- PSYZn (R3̄m): r2SCAN+D3(BJ) average volume per atom 21.6 A^3/atom
- Sc₂InAl₂N₅ (scandium indium aluminum nitride) (R3m): SevenNet-0+D3(BJ) (machine-learned potential) average volume per atom 10.3 A^3/atom
- TeO₂ (tellurium dioxide) (Fdd2), at 15 GPa: PBEsol average volume per atom 12.3 A^3/atom; vs lab value: TeO2 (P41212) at ambient pressure: volume 14.66 Å³/atom (diffraction)
- Ba₄GeSe₄SiTe₄ (Pm): r²SCAN average volume per atom 34.9 A^3/atom
- NaLi2F3 (Immm): SevenNet-l3i5 (machine-learned potential) average volume per atom 10.4 A^3/atom
- AlHNaP (P6₃mc), at 7.5 GPa: LDA average volume per atom 14.3 A^3/atom
- NiAs-type BaO (P63/mmc): HSE06 average volume per atom 20.4 A^3/atom
- AsSeZr (C2/m): LDA average volume per atom 19.5 A^3/atom
- Ge₂Pb₂SeTe₃ (R3̄m): r2SCAN+rVV10 average volume per atom 28.8 A^3/atom
- Ge₄SSe₄Sn (R3m): r²SCAN (remark: doubtful: it relaxed to a cell whose proportions differ from the given one's by over 8%) average volume per atom 24.2 A^3/atom
- intermetallic TaNbWMo (F4̄3m): r²SCAN average volume per atom 16.7 A^3/atom
- AsIn₄P₂Sb (P3m1): GFN1-xTB (tight binding) average volume per atom 28.6 A^3/atom
- CsK₂TlCl₄ (cesium potassium thallium chloride) (P2/m), biaxial ε_∥ = +1.6%, (001) plane: PBEsol average volume per atom 33.7 A^3/atom
- intermetallic TaNbRh₄Al₆ (I4/mmm): r2SCAN-L average volume per atom 14.4 A^3/atom
- B₂NP (P4̄m2), at 6 GPa: GFN1-xTB (tight binding) average volume per atom 8.7 A^3/atom
- CGe₃SiSn₃ (Pm): PET-OMAD-S (machine-learned potential) average volume per atom 23.6 A^3/atom
- CaMg₅As₄ (calcium magnesium arsenide) (P3̄m1), biaxial ε_∥ = -3%, (101̄0) plane: PBEsol average volume per atom 21.1 A^3/atom
- FeCo2GaC (P4/mmm): r²SCAN average volume per atom 10.6 A^3/atom
- HfPtS2 (R-3m): r2SCAN+SOC average volume per atom 20.1 A^3/atom
- Mg₂Si₃ (magnesium silicide) (Pnnm): rMS-RPBEl average volume per atom 19.5 A^3/atom
- 1T-NbTe2 (P-3m1), +2.25% uniaxial strain along [11-20]: r2SCAN+rVV10 average volume per atom 27.4 A^3/atom; vs lab value: unstrained NbTe2 (C2/m): volume 26.20 Å³/atom (diffraction)
- PbBi₂SnO₆ (lead bismuth tin oxide) (R3): LDA average volume per atom 15.3 A^3/atom
- TiTaNb₂C₂ (titanium tantalum niobium carbide) (P3m1): PBEsol average volume per atom 13.5 A^3/atom
- intermetallic MgPd₅ (Cmmm), at 4.5 GPa: PET-OMat-S (machine-learned potential) average volume per atom 15.0 A^3/atom
- Ba2SnPbO6 (C2/m), +2% uniaxial strain along [100]: MACE-MPA-0 (machine-learned potential) average volume per atom 15.7 A^3/atom
- Al₄BrI₃O₄ (Cm): LDA average volume per atom 18.5 A^3/atom
- Sc₂InN₃ (scandium indium nitride) (Immm), biaxial ε_∥ = -0.8%, (010) plane: r²SCAN average volume per atom 11.8 A^3/atom
- Br₃I₂InTl₄ (C2/m): r²SCAN average volume per atom 39.8 A^3/atom
- HfCoP (P-62m): MACE-MPA-0 (machine-learned potential) average volume per atom 13.6 A^3/atom
- Al₂In₃P₂Sb₃ (R3m): r²SCAN average volume per atom 28.9 A^3/atom
- ScInSe₂ (scandium indium selenide) (R3̄m): LDA average volume per atom 23.5 A^3/atom
- intermetallic CoNiAu₂Sn₈ (I4/mmm): MACE-MPA-0 (machine-learned potential) average volume per atom 23.4 A^3/atom